First-principles data

Calculations on C$_3$H$_{20}$N$_4$S$_{10}$ (#42) with HSE06+D3 yield a m$_e$* of 0.98 m0.
Calculations on PbH$_4$ (#15) (at 2 GPa) with PBE0 yield a calculated E$_g$ (direct) of 5.521 eV.
With PET-OMAD-S (machine-learned potential), we obtain for Ti$_2$W$_3$ (#166) a mean atomic volume of 16 Å3/atom.
With r²SCAN, we obtain for iridium trioxide (IrO$_3$) (#167) an a-axis lattice constant of 4.826 Å, a cell length c of 12.78 Å, a volumetric mass density of 9.281 g/cm3 and an average nearest-neighbor distance of 1.916 Å.
Calculations on RuCo$_3$NiAg$_3$ (#1) (P1 order with 47% unlike pairs) with MACE-MPA-0 (machine-learned potential) yield an enthalpy of formation of 0.3 eV per atom.
Calculations on MgSc$_2$Ni (#123) with GGA-PBEsol yield a bulk modulus B$_0$ of 59 GPa.
Calculations on WAg$_7$ (#139) with v2-sregTM yield a calculated energy band gap of 0.0 eV.
Calculations on Ta4RhNi (I422) with GGA-PBEsol yield a lowest q = 0 optical phonon frequency ν$_{opt}$ (minus sign if imaginary) of 91.11 cm-1.
Calculations on SbSc3Se6 (P21/m) with evGW@r2SCAN yield a calculated E$_g$ (direct) of 2.044 eV.
With LDA, we obtain for ordered HgS$_{0.25}$Te$_{0.75}$ (#215) a mean atomic volume of 31 Å3/atom.
Calculations on ordered Hf$_{0.5}$Zr$_{0.5}$Nb$_2$MoC$_3$ (#6) with PET-OMat-S (machine-learned potential) yield a Hill shear modulus of 82.78 GPa, a Young's modulus (Voigt–Reuss–Hill average) of 223.0 GPa, a ν$_H$ of 0.347, a longitudinal acoustic velocity (polycrystalline average) of 6.451 km s⁻¹, an aggregate shear-wave velocity V$_S$ of 3.124 km s⁻¹ and an elastic Debye temperature θ$_D$ of 448.5 K.
As measured, ZrSiO4 (I41/amd) has a volume of 10.94 Å³/atom (diffraction). With MACE-MPA-0+D3(BJ) (machine-learned potential), we obtain for zirconium silicate (ZrSiO$_4$) (#47) a mean atomic volume of 11 Å3/atom.